First-principles data

Crystal  Symmetry  Functional  Average volume per atom [A^3/atom]  expt.
bytízite (Cu3SbSe3)  -  PBEsol  19.9  volume = 20.70 Å³/atom (diffraction)
cubic silicon diphosphate  Pa-3  vdW-DF3-opt2  11.3  SiP2O7 (P21/c): volume = 10.88 Å³/atom (diffraction)
PtHg  P4/mmm  BEEF-vdW  18.7  volume = 16.88 Å³/atom (diffraction)
Na3As-type trisodium antimonide  -  r2SCAN  29.1  volume = 29.48 Å³/atom (diffraction)
CaZn2N2  P-3m1  revTPSS  12.3  -
CrB-type scandium monosilicide  -  BLYP  18.8  -
Nb3Ir  Pm-3n  r2SCAN+D4  17.0  volume = 16.92 Å³/atom (diffraction)
AgAsSe2  R-3m  r2SCAN+D4  21.1  volume = 22.54 Å³/atom (diffraction)
D022 TaAl3  I4/mmm  PET-OMATPES (a learned potential that was trained on r2SCAN), at its own relaxed structure and not DFT's  15.6  volume = 15.75 Å³/atom (293 K, diffraction)
Ti3O5(OH)2 (trititanic acid)  C2/m  r2SCAN+D3  11.4  volume = 11.31 Å³/atom (300 K, diffraction)
A15 triniobium aluminide  Pm-3n  r2SCAN  17.4  -
B20 PtAl  -  r2SCAN+D4  14.4  -